Within GGA-PBE, LaH2Cl in P6/mmm is found to have a formation enthalpy of -1.10 eV atom⁻¹.

Within MACE-MPA-0 (machine-learned potential), palladium cobalt germanide (PdCoGe2) in Pmn2_1, orthorhombic is found to have a formation enthalpy of -0.29 eV atom⁻¹.

Sn3SSe2 in Cmcm, orthorhombic was studied in PET-MAD-S 1.6 (machine-learned potential), where its formation enthalpy equals -0.42 eV atom⁻¹.

When LiHg (Pm-3m) is measured, the formation enthalpy is -87 kJ/mol (291 K, thermochemical data quoted from Bichowsky and Rossini). Within PBE+D3, CsCl-type LiHg in Pm-3m is found to have a formation enthalpy of -0.44 eV atom⁻¹.

iridium cobalt silicide (IrCoSi2) in Pmc2_1, orthorhombic was studied in MACE-MPA-0 (machine-learned potential), where its formation enthalpy equals -0.61 eV atom⁻¹.

Within PET-OMat-S (machine-learned potential), BiGa2AlP4 in Pm is found to have a formation enthalpy of -0.19 eV atom⁻¹.

Within r²SCAN, In2AlGaP3As in Cm, monoclinic is found to have a formation enthalpy of -0.48 eV atom⁻¹.

tungsten molybdenum oxide (W3MoO12) in P4/mmm, tetragonal was studied in LAK (remark: doubtful: it includes the strain energy of another functional's geometry), where its formation enthalpy equals -2.29 eV atom⁻¹.